Computed values

Formula; Space group; Case; Functional; Remark; Result; experiment
Ga2TeSe; P3m1; 2D sheet, 3 layers; HSE06@PBE; -; computed energy gap 1.16 eV; GaTe0.5Se0.5 (alloy, monoclinic, C2/m): band gap 1.8 eV (nanostructure, photoluminescence)
In4GaSbAs4; Imm2; -; PET-OMat-S (machine-learned potential); -; "polycrystalline longitudinal sound velocity 3.918 km s⁻¹; transverse sound velocity v_t of the polycrystalline aggregate 2.204 km s⁻¹; Θ_D (elastic) 235.8 K"; -
K4CdAsP; R3m; -; GGA-PBEsol; doubtful; ε_s 8.6; -
(10-10)-oriented Mg2SnZn3S3Se3 surface; P31m; 6.0 Å film; GGA-PBE; -; surface energy γ 0.29 J/m²; -
TiSSe; P3m1; -; PBE+D3(BJ); -; cell volume per atom 19.3 Å3/atom; -
Mg5Ge; R32; Cd on the Mg site (next to 3 Ge and 9 Mg), 1 in 20; GGA-PBE; doubtful; energy of substitution -0.17 eV; -
WMoSi4; -; (010) slab, about 8 Å thick ({001} on the underlying tetragonal axes), with As for the outermost Si; r²SCAN; doubtful; DOS near E_F (about ±0.2 eV) 0.756 states/eV per atom; -
CdTeMoO6; P-421m; sheet, 1 layer; WC; -; computed energy gap 2.99 eV; bulk CdTeMoO6 (tetragonal, P-421m): band gap 3.59 eV
(11-20)-oriented NiAs-type chromium(II) telluride surface; -; 6.2 Å film; GGA-PBEsol; -; "DOS near E_F (about ±0.4 eV) 0.455 states/eV per atom; spin polarization ratio near the Fermi energy 72.36 %; maximum site-projected spin moment 4.261 Bohr magnetons"; -
GeSc2SeS3; Imm2; -; PET-OMAD-S (machine-learned potential); -; "VRH shear modulus G 39.38 GPa; Hill-averaged Young's modulus 97.95 GPa; max. Γ phonon freq. (computed cell) 305.6 1/cm; Poisson's ratio from the Hill-averaged bulk and shear moduli 0.244; polycrystalline longitudinal sound velocity 5.467 km s⁻¹; transverse sound velocity v_t of the polycrystalline aggregate 3.183 km s⁻¹"; -
Cd2TeSe; P-4m2; -; Stillinger-Weber (force field); -; "VRH shear modulus G 24.35 GPa; Hill-averaged Young's modulus 62.37 GPa; mixing enthalpy with respect to F-43m CdTe and F-43m CdSe 15.07 meV atom⁻¹; Poisson's ratio from the Hill-averaged bulk and shear moduli 0.281; polycrystalline longitudinal sound velocity 3.702 km s⁻¹; transverse sound velocity v_t of the polycrystalline aggregate 2.044 km s⁻¹"; -
(001)-oriented fcc nickel surface; -; 8.8 Å film; GGA-PBE; -; "DOS near E_F (about ±0.2 eV) 1.687 states/eV per atom; spin polarization ratio near the Fermi energy -79.49 %; maximum site-projected spin moment 0.786 Bohr magnetons"; -